Calculated properties

1. ordered Zr$_{0.5}$Ti$_{0.5}$O$_2$ in No. 12, +2.4% axial strain along [010] at fixed cross-section: DFT (PBEsol) mean nearest-neighbor separation 1.920 Å, distance from oxygen to the closest atom in its first coordination shell 1.759 Å, first-shell O bond distance (max.) 2.204 Å
2. CuAu-ordered GaAlN2 in P-4m2, -2% biaxial strain in the (001) plane: MACE-MPA-0+D3(BJ) (machine-learned potential) mean atomic volume 10.7 Å3/atom
3. ordered ZrS$_{0.75}$SeTe$_{0.25}$ in No. 8: PBE+D3(BJ) DOS within ~0.4 eV of E$_F$ 0.375 states/eV per atom
4. F$_2$O$_2$TlV in No. 4: PBE+U highest spin magnetic moment among all atomic sites 0.000 μB
5. GaS in No. 187, +1.5% equibiaxial strain in (0001): PBE0 calculated VBM–CBM gap 2.78 eV [measured: unstrained GaS (P63/mmc): band gap 2.4 eV (approximate)]
6. CdNbSb$_2$ in No. 156: MACE-MPA-0 (machine-learned potential) (remark: without LO-TO splitting) top zone-centre optical mode 167 cm^-1
7. Au$_2$Co$_7$Sn$_3$ in No. 156: DFT (PBEsol) DOS within ~0.4 eV of E$_F$ 1.123 states/eV per atom, spin polarization near the Fermi level -59.59 %, highest spin magnetic moment among all atomic sites 1.605 μB
8. HfN$_2$V in No. 123: HSE06 hybrid DFT (remark: doubtful) highest spin magnetic moment among all atomic sites 1.876 μB
9. Mn$_2$MoO$_7$Sn in No. 8, +2% equibiaxial strain in (001): MACE-MPA-0 (machine-learned potential) (remark: doubtful: it relaxed to a cell whose proportions differ from the given one's by over 8%) mean atomic volume 15.2 Å3/atom
10. ordered In$_{0.5}$Ga$_{0.5}$Te in No. 160: PET-MAD-S 1.6+D3(BJ) (machine-learned potential) formation energy from the elements -0.43 eV per atom
11. NiSi$_2$ in No. 225, +2.4% uniaxial strain parallel to [001]: GFN1-xTB (tight binding) lowest optical phonon frequency at Γ (imaginary shown as negative) 153.7 cm^-1
12. CaMgTe$_4$ in No. 14: PET-OMAD-S (machine-learned potential) VRH shear modulus G 13.22 GPa, Young's modulus (Voigt–Reuss–Hill average) 35.25 GPa
13. ordered AgGaSe$_{0.5}$Te$_{1.5}$ in No. 25, at a pressure of 4.5 GPa: r2SCAN meta-GGA mean atomic volume 22.3 Å3/atom
14. Cl$_6$FeTi, nanosheet: optB86b-vdW ionization energy 5.87 eV
15. Hf3ZrS7Se in Cm, -1.2% uniaxial strain along [010]: PBE+D3(BJ) orientationally averaged effective hole mass (harmonic average) 0.302 m_e, strain energy E$_s$ 1.426 meV/atom, uniaxial stress (tension positive) -1.672 GPa
16. Bi$_2$Se$_3$ in No. 62: PBE+D3 calculated E$_g$^dir 0.950 eV [measured: Bi2Se3 (tetradymite, R-3m): band gap 0.27 eV (298 K)]
17. Cu$_5$In$_3$ in No. 187: SevenNet-0 (machine-learned potential) second-order elastic constant C$_{44}$ 10.72 GPa, Poisson's ratio (Voigt–Reuss–Hill average) 0.428, speed of sound (longitudinal, polycrystalline) 3.735 km s⁻¹, transverse wave speed c$_T$ in a polycrystalline solid 1.326 km s⁻¹, θ$_D$ from elastic constants 176.7 K
18. AlGa$_2$O$_6$Sc in No. 8: DFT-LDA (remark: without LO-TO splitting) top zone-centre optical mode 764 cm^-1
19. rock salt BaSe in No. 225: PW91 mean atomic volume 36.9 Å3/atom [measured: volume 35.94 Å³/atom (diffraction)]
20. MnSi$_2$ in No. 225: DFT (PBE) calculated density 4.393 g/cm^3, mean nearest-neighbor separation 2.389 Å, a 5.518 Å, min. NN distance for Mn 2.389 Å [measured: MnSi2 (phase not stated): density 5.24 g/cm³ (286 K)]
21. Al$_5$GaSb$_6$ in No. 25: r2SCAN meta-GGA total (electronic + ionic) dielectric constant 12.2
22. La$_2$O$_6$PbTi in No. 148: DFT (PBEsol) total (electronic + ionic) dielectric constant 77.0
23. CrMnTe$_2$ in No. 58, +1.5% equibiaxial strain in (001), other strain components zero: DFT-LDA DOS within ~0.2 eV of E$_F$ 0.778 states/eV per atom, highest spin magnetic moment among all atomic sites 3.050 μB, strain energy E$_s$ 3.142 meV/atom, half-trace of the in-plane stress tensor (compression negative) 1.982 GPa
24. S$_2$Ti in No. 194: DFT-LDA (remark: without LO-TO splitting) top zone-centre optical mode 397 cm^-1
25. ordered Ta$_5$Ge$_{1.5}$Si$_{1.5}$ in No. 42, -1% uniaxial strain parallel to [100]: WC DOS within ~0.4 eV of E$_F$ 0.373 states/eV per atom
26. MoN$_2$Ta in No. 194: MACE-MPA-0 (machine-learned potential) mean atomic volume 10.4 Å3/atom
27. tausonite (O$_3$SrTi), -3% equibiaxial strain in (001): DFT-LDA calculated E$_g$^dir 2.096 eV [measured: unstrained O3SrTi (cubic perovskite, Pm-3m): smallest direct gap 3.75 eV (Γ-Γ)]
28. YAl3O6 in R-3: MACE-MPA-0+D3(BJ) (machine-learned potential) second-order elastic constant C$_{44}$ 64.57 GPa
29. SrTlNiF6 in P-31c: PBE+U formation energy from the elements -2.81 eV per atom
30. FMnO$_5$ScSr$_2$ in No. 47, in the Sr$_2$GaMnO$_5$F lattice: DFT (PBE) (remark: doubtful) DOS within ~0.2 eV of E$_F$ 0.086 states/eV per atom, spin polarization near the Fermi level 97.58 %
31. ordered Sn$_{0.2}$Ge$_{0.4}$Si$_{0.4}$ in No. 8: r2SCAN meta-GGA mean atomic volume 23.8 Å3/atom
32. Co$_9$Fe in No. 187, at a pressure of 3 GPa: DFT (PBE) ΔV/V$_0$ -1.420 %